AlCrO2Cl2 (space group Pmm2), +3% strain applied along the [010] axis
functional: SCAN
m_e*: 1.45 m₀

tin dioxide (SnO2) (space group P4_2/nmc)
functional: r2SCAN0
calculated E_g^dir: 3.717 eV
experimental value: SnO2 (rutile, P42/mnm): band gap 3.5 eV

AuKSeO6 (space group P312)
functional: MS2
remark: doubtful: it includes the strain energy of another functional's geometry
ΔE_f: -0.6 eV atom⁻¹

SnCd5 (space group R32), +1% (0001) biaxial strain
functional: DFT (PBEsol)
volume per atom: 22 A^3/atom

BYNO (Ba2YNbO6) (space group Fm-3m), -4.5% strain applied along the [111] axis
functional: MACE-MPA-0 (machine-learned potential)
volume per atom: 15 A^3/atom
experimental value: unstrained Ba2YNbO6 (Fm-3m): volume 14.99 Å³/atom (diffraction)

AlCu2Ta (space group P4mm)
functional: DFT (PBE)
bulk modulus K: 150 GPa

NiCoGe2 (space group Pmm2)
functional: DFT (PBEsol)
density of states N(E) averaged over approximately E_F ± 0.2 eV: 0.475 states/eV per atom
avg. Fermi velocity v_F: 3.380 10⁵ m/s
DOS spin polarization near E_F: -42.35 %
largest on-site spin moment: 0.374 μ_B

GaInN2 (space group Cm)
functional: DFT (PBEsol)
G_Hill: 73.76 GPa
polycrystalline Young's modulus (Hill): 191.3 GPa

Pb2RbCsCl6 (space group P4/mmm)
functional: PET-OMat-S+D3(BJ) (machine-learned potential)
min. optical phonon freq. at Γ (imag. as negative): -29.85 cm-1

ScAlO3 (space group R3), R3 order with 50% unlike pairs
functional: rigid-ion Morse (force field)
aggregate shear-wave velocity V_S: 4.950 km/s
Debye temperature Θ_D from the average sound velocity: 763.7 K
experimental value: ScAlO3 (Pnma): transverse speed of sound 4.86 km/s (polycrystal, bulk density 4.15 g/cm3)

Sn2LuRbO6 (space group Amm2), 1.5 GPa
functional: TPSS
calculated band gap: 1.6 eV

MnP-type nickel germanide
functional: DFT (PBEsol)
remark: without LO-TO splitting
highest Γ-point phonon frequency: 279 cm-1

MoAsBr (space group R3m)
functional: PBE+D3(BJ)
remark: doubtful
average ε_∞: 21.84
isotropically averaged refractive index n(λ → ∞): 4.674

cubic cesium germanium triiodide (space group Pm-3m)
functional: HSE06 hybrid DFT
calculated E_g^dir: 0.574 eV
experimental value: CsGeI3 (R3m): band gap 1.6 eV

Ga2Mg4O7 (space group P6_3/mmc), 4 GPa
functional: DFT (PBEsol)
m_e*: 0.30 m₀

FeNi (space group C2/m)
functional: DFT-LDA
density of states N(E) averaged over approximately E_F ± 0.2 eV: 1.036 states/eV per atom
avg. Fermi velocity v_F: 2.468 10⁵ m/s
DOS spin polarization near E_F: -53.27 %
largest on-site spin moment: 2.492 μ_B
experimental value: Fe0.5Ni0.5 (alloy, Fm-3m): ordered moment 2.54 μB (single crystal, for Fe, 300 K, disordered, neutron scattering)

TiSiO4 (space group Cmmm)
functional: HSE03
calculated E_g^dir: 2.404 eV

delafossite cuprous aluminate (space group R-3m)
functional: DFT-LDA
a: 2.825 Å
cell length c: 16.77 Å
density ρ: 5.268 g/cm^3
average distance from each atom to its closest neighbor: 1.849 Å
experimental value: a = 2.857, c = 16.939 Å (delafossite), density 5.104 g/cm³ (rhombohedral, X-ray)

1T-tin diselenide, +2% biaxial (0001) strain at constant perpendicular cell length
functional: LDA (VWN)
calculated band gap: 0.2 eV
experimental value: SnSe2 (P-3m1): band gap 1.0 eV (n-type)

Al3Ga2ScN6 (space group P3m1)
functional: HSEsol
calculated E_g^dir: 3.824 eV

V2TiMoO8 (space group Cmmm)
functional: DFT (PBE)
density of states N(E) averaged over approximately E_F ± 0.4 eV: 0.512 states/eV per atom
DOS spin polarization near E_F: 72.58 %
largest on-site spin moment: 1.316 μ_B

AlGaNP (space group P3m1), +2% (0001) biaxial strain
functional: DFT (PBE)
strain energy: 8.225 meV atom⁻¹
avg. in-plane stress (+ = tension): 4.166 GPa

Mo3TaS8 (space group Imm2), -2.25% (010) biaxial strain
functional: r2SCAN+D3(BJ)
a: 3.141 Å
b: 24.58 Å
cell length c: 5.444 Å
density ρ: 5.731 g/cm^3
average distance from each atom to its closest neighbor: 2.396 Å
shortest Ta–neighbor distance in the first coordination shell: 2.417 Å

Mo2S3Se (space group P2/m)
functional: r2SCAN+rVV10
remark: doubtful: it includes the strain energy of another functional's geometry
energy relative to the Pmm2 ordering: -1.570 meV atom⁻¹

iron(II) fluoride (FeF2) (space group P4_2/mnm)
functional: DFT (PBEsol)
remark: not the ground state
density of states N(E) averaged over approximately E_F ± 0.2 eV: 0.550 states/eV per atom
DOS spin polarization near E_F: -100 %
largest on-site spin moment: 3.668 μ_B
experimental value: ordered moment 3.93 μB (rutile, single crystal, for Fe, high-energy nonresonant magnetic x-ray diffraction)

Ta2SrLi2Te7 (space group I4/mmm)
functional: r2SCAN meta-GGA
density of states N(E) averaged over approximately E_F ± 0.4 eV: 0.395 states/eV per atom

NiPtCoMn (space group Pmmm)
functional: DFT (PBE)
magnetic moment: 1.4 μB per atom

tungsten(VI) oxide (WO3) (space group Pm-3m), +0.5% (001) biaxial strain
functional: r2SCAN meta-GGA
remark: doubtful
orientationally averaged effective hole mass (harmonic average): 1.670 m₀

InScN2 (space group R-3m), -4.5% strain applied along the [0001] axis
functional: optB88-vdW
min. optical phonon freq. at Γ (imag. as negative): 149.9 cm-1

nickel(II) sulfide (NiS) (space group P6_3/mmc), using the NiSe cell parameters
functional: rSCAN
magnetic moment: 0.7 μB per atom

Cd5STe4 (space group R3m)
functional: PET-OMat-S (machine-learned potential)
volume per atom: 34 A^3/atom

Ga3In3As5Sb (space group Pm), under +2.25% shear between [001] and [010]
functional: r2SCAN meta-GGA
calculated band gap: 0.0 eV